First-principles data

Formula  Space group  Theory  Remark  Result  measured
orthorhombic NiPt$_2$  Cmmm, #65  DFT-r2SCAN  doubtful: two programs disagree under PBEsol  calculated density 17.78 g/cm3; cell length a 3.851 Å; average distance from the Pt site to its 12 nearest neighbors 2.709 Å  -
SmIrAl6  P4/mmm  DFT-PBEsol  not the ground state  calculated density 5.528 g/cm3; mean nearest-neighbour distance 2.597 Å; cell length a 4.219 Å; c-axis lattice parameter 8.513 Å; average distance from the Sm site to its 16 nearest neighbors 3.398 Å  -
Ag3GeF7  R3m  DFT-r2SCAN  -  calculated density 6.131 g/cm3; mean nearest-neighbour distance 2.045 Å; cell length a 7.110 Å; c-axis lattice parameter 9.822 Å; average distance from the Ge site to its 7 nearest neighbors 1.904 Å  -
tetragonal Cu$_8$Co  I4/mmm, #139  DFT-r2SCAN  -  calculated density 9.083 g/cm3; mean nearest-neighbour distance 2.470 Å; cell length a 8.886 Å; c-axis lattice parameter 2.627 Å; average distance from the Cu site to its 8 nearest neighbors 2.473 Å  -
cubic Ba$_2$UNiO$_6$  Fm$\bar{3}$m, #225  DFT-PBEsol  -  calculated density 7.892 g/cm3; mean nearest-neighbour distance 2.225 Å; cell length a 8.251 Å; average distance from the Ni site to its 4 nearest neighbors 2.049 Å  a = 8.336 Å (experimental value quoted from Galasso)
orthorhombic Ba$_2$Pd$_2$Al  Fdd2, #43  DFT-PBEsol  -  calculated density 6.581 g/cm3; mean nearest-neighbour distance 2.824 Å; cell length a 10.62 Å; b 15.78 Å; average distance from the Ba site to its 15 nearest neighbors 3.595 Å  -
rhombohedral MgCd$_3$S$_2$Se$_2$  R$\bar{3}$m, #166  DFT-r2SCAN  -  calculated density 5.774 g/cm3; mean nearest-neighbour distance 2.742 Å; cell length a 3.896 Å; c-axis lattice parameter 38.31 Å; average distance from the Cd site to its 6 nearest neighbors 2.790 Å  -
TiV5  P-3m1  DFT-r2SCAN  -  calculated density 6.029 g/cm3; mean nearest-neighbour distance 2.581 Å; cell length a 4.238 Å; c-axis lattice parameter 5.358 Å; average distance from the Ti site to its 8 nearest neighbors 2.656 Å  -